compound & space group & system & functional & theoretical smallest direct gap [eV] & measured \\
\hline
trigonal Mg2ZnO3 & P-3m1, No. 164 & lattice fixed to that of Mg2CdO3 & DD-r2SCANH & 5.557 & - \\
ScAsO4 & P2/c & - & HSE06 hybrid DFT & 5.042 & - \\
monoclinic MgZnO2 & C2/m, No. 12 & at 5 gigapascals & HSEsol & 4.355 & MgZnO2 (alloy, P63mc): band gap = 4.5 eV (film) \\
rhombohedral FrRb2Ag3P2 & R-3m, No. 166 & - & DD-r2SCANH & 2.392 & - \\
cubic ZrPtGe & F-43m, No. 216 & at 6 gigapascals & PBEsol+SOC & 1.726 & - \\
orthorhombic Al3B2As5 & Imm2, No. 44 & - & LMBJ & 1.401 & - \\
monoclinic Rb2SiF2Cl4 & C2/m, No. 12 & - & DFT (PBEsol) & 4.396 & - \\
orthorhombic Cd2GaPN4 & Pmn21, No. 31 & lattice fixed to that of Cd2InPN4 & DFT (PBEsol) & 0.477 & - \\